{"compound": "CrReS4", "space_group": "P2/m", "method": "PET-OMat-S (machine-learned potential)", "volume [Å³ per atom]": 16.0}
{"compound": "Al2GaGdO6", "space_group": "Cm", "method": "PET-OMat-S (machine-learned potential)", "volume [Å³ per atom]": 12.0}
{"compound": "Pd", "system": "+1% biaxial strain in the (001) plane", "method": "DFT-PBE", "volume [Å³ per atom]": 15.5, "expt.": "unstrained Pd (Fm-3m): volume 14.71 Å³/atom (diffraction)"}
{"compound": "Ge3Sn", "space_group": "P3m1", "method": "DFT-PBE", "volume [Å³ per atom]": 26.9}
{"compound": "ZnCdSeTe", "space_group": "R3m", "method": "DFT (LDA)", "volume [Å³ per atom]": 27.4}
{"compound": "SiGe", "space_group": "R-3m", "system": "-1% uniaxial strain along [11-20]", "method": "Tersoff (force field)", "volume [Å³ per atom]": 21.2}
{"compound": "Na3SbFe2O6", "space_group": "C2/m", "method": "PBE+U", "volume [Å³ per atom]": 11.9, "expt.": "volume 11.28 Å³/atom (298 K, diffraction)"}
{"compound": "YNbCoAu", "space_group": "Amm2", "system": "at 3 GPa", "method": "MACE-MPA-0 (machine-learned potential)", "volume [Å³ per atom]": 18.5}
{"compound": "Mg2SeTe", "space_group": "R3m", "method": "DFT-r2SCAN", "volume [Å³ per atom]": 29.9}
{"compound": "CdNa2Ge", "space_group": "F-43m", "method": "r²SCAN+SOC", "volume [Å³ per atom]": 21.0}
{"compound": "ZnCdO2", "space_group": "P-6m2", "method": "DFT-PBEsol", "volume [Å³ per atom]": 13.6}
{"compound": "cubic SrTiO3", "space_group": "Pm-3m", "system": "-1% uniaxial strain along [001]", "method": "PET-OMat-S (machine-learned potential)", "volume [Å³ per atom]": 12.2, "expt.": "unstrained SrTiO3 (Pm-3m): volume 11.91 Å³/atom (diffraction)"}